Simulation summary

Task: estimate the GGA-PBEsol result for manganese mononitride in #189.
Answer: volume 8.8 Å³/atom

Task: estimate the r²SCAN result for BiSbO₃ in #33.
Answer: volume 17.7 Å³/atom

Task: estimate the MACE-MPA-0+D3(BJ) (machine-learned potential) result for Ga₅InSb₆ in #156.
Answer: volume 29.6 Å³/atom

Q: What does r²SCAN give for Al₃CoPt₂ in #123 (uniaxially strained by -1.5% along [110])?
A: The volume is 13.3 Å³/atom.

Q: What does rMS-RPBEl give for HfCu2In in Fm-3m?
A: The volume is 16.0 Å³/atom.

Q: What does MS0 give for SnCd₄S₅ in #139 (at 2 GPa)?
A: The volume is 20.7 Å³/atom.

Task: estimate the rSCAN result for Hf₂ScN₃ in #71.
Answer: volume 11.4 Å³/atom

Q: What does MS0 give for Bi₂CsF₇ in #65 (at 2.5 GPa)?
A: The volume is 18.9 Å³/atom.

Q: What does TM give for Ni₂YSiP in #107?
A: The volume is 14.1 Å³/atom.

Q: What does OFR2 give for LaRh2Si2N in I4/mmm (+4.5% biaxial strain in the (100) plane)?
A: The volume is 16.3 Å³/atom.

Task: estimate the LDA result for Hg₂Cd₂MgTe₅ in #44.
Answer: volume 33.6 Å³/atom

Q: What does GGA-PBEsol give for InSc₂N₃ in #164 (uniaxially strained by +0.5% along [0001])?
A: The volume is 11.7 Å³/atom.

Q: What does PET-MAD-S 1.6+D3(BJ) (machine-learned potential) give for K2NaLiSSe in Pmm2 (+1% biaxial strain in the (100) plane)?
A: The volume is 24.8 Å³/atom.

Task: estimate the HSE result for Pt₃Pd₃La₄Ca₂ in #139.
Answer: volume 23.8 Å³/atom

Q: What does r2SCAN+SOC give for ZnSc2Au in Fm-3m?
A: The volume is 18.9 Å³/atom.

Q: What does SevenNet-l3i5 (machine-learned potential) give for Al₄Rh₃W in #47?
A: The volume is 14.0 Å³/atom.

Task: estimate the MACE-MPA-0+D3(BJ) (machine-learned potential) result for ThSe₂Cl₂ in #12.
Answer: volume 28.7 Å³/atom

Q: What does PET-OMat-S (machine-learned potential) give for Ni₅Nb in #216 (at 2 GPa)?
A: The volume is 11.8 Å³/atom.

Q: What does PET-MAD-S 1.6 (machine-learned potential) give for Cu5Bi in C2/m?
A: The volume is 14.4 Å³/atom.

Task: estimate the PET-OMat-S+D3(BJ) (machine-learned potential) result for Ga₃InTe₃Se in #156 ((0001)-plane biaxial strain: -1.5%).
Answer: volume 29.1 Å³/atom

Q: What does HSE give for Ga₅In₂Sb₇ in #160?
A: The volume is 30.6 Å³/atom.

Q: What does r2SCAN-L give for Hf₂CTe in #166?
A: The volume is 17.8 Å³/atom.

Task: estimate the TPSS result for GaRhRuZr in #216.
Answer: volume 15.4 Å³/atom

Q: What does GGA-PBEsol give for NiPtCo₂ in #139 ((100)-plane biaxial strain: -2%)?
A: The volume is 11.5 Å³/atom.

Task: estimate the GGA-PBEsol result for Zn₃AuCu₂ in #123.
Answer: volume 13.3 Å³/atom

Q: What does SevenNet-l3i5 (machine-learned potential) give for SnIrSr in #129?
A: The volume is 26.8 Å³/atom.

Q: What does PET-MAD-S 1.6 (machine-learned potential) give for In₄Cu₂Ni in #166 ((0001)-plane biaxial strain: +3%)?
A: The volume is 19.7 Å³/atom.

Task: estimate the HISS+SOC result for ordered In₀.₇₅Al₀.₂₅As in #156.
Answer: volume 26.5 Å³/atom

Q: What does GGA-PBEsol give for ZnBe₄Se₅ in #160?
A: The volume is 18.0 Å³/atom.

Measurements on NaCsSe (P4/nmm) find a volume of 33.56 Å³/atom (diffraction).
Q: What does HSE give for NaCsSe in #187?
A: The volume is 36.3 Å³/atom.

Q: What does HSE give for Ti₂Si in #140?
A: The volume is 15.3 Å³/atom.

Task: estimate the PET-OMat-S (machine-learned potential) result for D019 InNi₃ (uniaxially strained by -1.6% along [11̄00]).
Answer: volume 12.9 Å³/atom